Cd3Sr2P (space group P-3m1)
functional: r²SCAN
calculated bandgap energy: 0.00 eV

UBaNa2OS4 (space group Immm)
functional: r²SCAN
calculated bandgap energy: 0.86 eV

ordered Ge0.1Si0.9 (space group I-4m2)
functional: HSE06
calculated bandgap energy: 1.06 eV

PdLi2H2 (space group I4/mmm)
functional: vdW-DF-cx
calculated bandgap energy: 0.00 eV

WVNaO6 (space group R3)
functional: r²SCAN
calculated bandgap energy: 2.44 eV

Zn2CaN2 (space group P-3m1)
functional: G0W0 with spin-orbit coupling
calculated bandgap energy: 1.91 eV
expt.: band gap = 1.98 eV (trigonal, isostructural to CaMg2N2, ceramic, 10 K, photoluminescence)

YVO4 (space group I41/amd)
functional: HSE06
calculated bandgap energy: 4.49 eV
expt.: band gap = 3.7 eV (phosphor host, Eu activated)

Al10SiO17 (space group P6_3mc)
functional: HSE06
calculated bandgap energy: 6.64 eV

CdI2-type silicon disulfide
functional: DD-RSH-CAM
calculated bandgap energy: 2.56 eV

PbK2S2 (space group P-3m1)
functional: r²SCAN+rVV10
calculated bandgap energy: 1.49 eV

Cd2SeBr2 (space group I-4m2)
functional: HSE06+D3
calculated bandgap energy: 2.68 eV

Hg6Sb2OF12 (space group P1)
functional: HSE06
calculated bandgap energy: 3.18 eV

aluminum antimonate (space group Cmmm)
functional: HSE06
calculated bandgap energy: 3.95 eV

CdMgSi2As4 (space group I-4)
functional: HSE06 with spin-orbit coupling
calculated bandgap energy: 1.82 eV

Nb2B2C (space group P63/mmc)
functional: r²SCAN+rVV10
calculated bandgap energy: 0.00 eV

Cr2YNaO8 (space group I-4m2)
functional: an optimally tuned hybrid with spin-orbit coupling
calculated bandgap energy: 4.21 eV

VTlO2F2 (space group Amm2)
functional: HSE06
calculated bandgap energy: 3.44 eV

alpha-Cs2MoO4 (space group Pnma)
functional: HSE06
calculated bandgap energy: 6.17 eV

NaCdAs (space group Pnma)
functional: HSE06
calculated bandgap energy: 0.19 eV

KCu3S2 (space group C2/m)
functional: DD-r²SCANH with spin-orbit coupling
calculated bandgap energy: 1.69 eV
expt.: band gap = 1.46 eV (powder, UV-vis absorption)

Mg6CaB2 (space group P3m1)
functional: PBEsol
calculated bandgap energy: 0.00 eV

PtRb2Sb2 (space group Cmcm)
functional: r²SCAN+rVV10
calculated bandgap energy: 0.80 eV

calcium metatantalate (space group P-31m)
functional: HSE06
calculated bandgap energy: 5.85 eV
expt.: CaTa2O6 (phase not stated): band gap = 4.0 eV

CaTe3 (space group P3_121)
functional: r²SCAN
calculated bandgap energy: 0.68 eV

IrSCl (space group Pmmn)
functional: HSE06
calculated bandgap energy: 1.21 eV

BeCdSi2As4 (space group Pc)
functional: HSE06 with spin-orbit coupling
calculated bandgap energy: 1.54 eV

GeSbAsSe4 (space group R3m)
functional: r²SCAN+rVV10
calculated bandgap energy: 0.40 eV

Hg3SiF6 (space group C2/m)
functional: HSE06
calculated bandgap energy: 2.79 eV

TaSbBrF7 (space group P1)
functional: HSE06
calculated bandgap energy: 5.01 eV

TlCuO2 (space group Cmcm)
functional: vdW-DF-cx
calculated bandgap energy: 0.38 eV

PbTl2Sr (space group P4/mmm)
functional: PBEsol
calculated bandgap energy: 0.00 eV

PdGeS3 (space group Pmma)
functional: HSE06
calculated bandgap energy: 2.46 eV